First-principles data

Q: What does PET-OMAD-S (machine-learned potential) give for Mo3Ti2HfN6 in P3m1 (+1.6% biaxial strain in the (0001) plane)?
A: The atomic volume is 10 Å^3/atom.

Q: What does DFT-PBEsol give for tetragonal dimolybdenum boride (-2% biaxial strain in the (001) plane)?
A: The atomic volume is 12 Å^3/atom.
Experiment gives unstrained Mo2B (I4/mcm) a volume of 12.15 Å³/atom (diffraction).

Task: estimate the r2SCAN+D3(BJ) result for Al4N3As in P3m1 (remark: doubtful: the cell may not be fully relaxed).
Answer: atomic volume 19 Å^3/atom

Q: What does DFT-PBEsol give for cubic vanadium(IV) carbide?
A: The atomic volume is 9 Å^3/atom.
Experimentally, it has a volume of 9.14 Å³/atom (diffraction).

Q: What does PET-OMat-S (machine-learned potential) give for PbSi5C3Ge3 in P3m1?
A: The atomic volume is 16 Å^3/atom.

Task: estimate the DFT (LDA) result for Pt2AuAg in P2/m.
Answer: atomic volume 15 Å^3/atom

Q: What does DFT-PBE give for NbTi5 in Pmm2 (-3% biaxial strain in the (001) plane)?
A: The atomic volume is 17 Å^3/atom.

Task: estimate the PET-OMAD-S (machine-learned potential) result for Li in Im-3m.
Answer: atomic volume 20 Å^3/atom
When it is measured, the volume is 21.61 Å³/atom (293 K, diffraction).